Computed values

1. BaSiAs$_2$S$_6$ (space group P2$_1$/c, #14): DFT (r2SCAN) average volume per atom 27.4 Å^3/atom
2. K$_3$Mn$_5$Al$_2$TiO$_{16}$ (space group P1, #1): r2SCAN+rVV10 (remark: the magnetic order is undecided) total magnetic moment per atom 0.30 Bohr magnetons per atom
3. Mo2AlC MAX phase (space group P63/mmc): DFT (r2SCAN) compression modulus 209 GPa
4. VMn$_2$C(111) surface (space group Pnma, #62): DFT (r2SCAN) specific surface energy 2.45 J m⁻²
5. Ni3S4 (space group Fd-3m): DFT (r2SCAN) formation energy per atom -0.48 eV atom⁻¹ [lab value: formation enthalpy = -301.2 kJ/mol, or -0.446 eV/atom (298 K)]
6. KSnSb (space group P63mc): DFT (r2SCAN) average volume per atom 36.8 Å^3/atom [lab value: volume = 35.89 Å³/atom (diffraction)]
7. GeTeSe (space group I4$_1$/a, #88): r2SCAN+rVV10 average volume per atom 37.1 Å^3/atom
8. Mn$_3$InGaAs$_4$ (space group Pm, #6): r2SCAN+rVV10 formation energy per atom -0.37 eV atom⁻¹
9. MgB$_2$C (space group Amm2, #38): DFT (r2SCAN) total magnetic moment per atom 0.00 Bohr magnetons per atom
10. MgTi2O4 (space group Imm2): r2SCAN+U formation energy per atom -3.01 eV atom⁻¹
11. CaSnCl$_6$ (space group R$\bar{3}$, #148): DFT (r2SCAN) formation energy per atom -1.71 eV atom⁻¹
12. YCoHfN$_3$ (space group Pnma, #62): DFT (r2SCAN) (remark: the magnetic order is undecided) volume magnetization μ$_{0M}$ 0.17 T, spin polarization ratio at the Fermi energy (absolute value) 84 %, ferromagnetic stabilization energy relative to the lowest competing magnetic order 1 meV per magnetic atom
13. α-KNO$_3$(102) surface: r2SCAN+rVV10 specific surface energy 0.25 J m⁻²
14. Mg2(SO4)S (space group I41/amd): r2SCAN+rVV10 total magnetic moment per atom 0.00 Bohr magnetons per atom
15. SrMn3O4 (space group Pmmm): r2SCAN+U formation energy per atom -2.21 eV atom⁻¹
16. Mn$_5$CP$_2$ (space group Pmna, #53): r2SCAN+rVV10 volumetric mass density 5.62 g/cm^3, formation energy with respect to competing phases 172 meV per atom, crystal binding energy relative to isolated atoms 4.30 eV atom⁻¹, DOS(E$_F$) 0.28 per eV per atom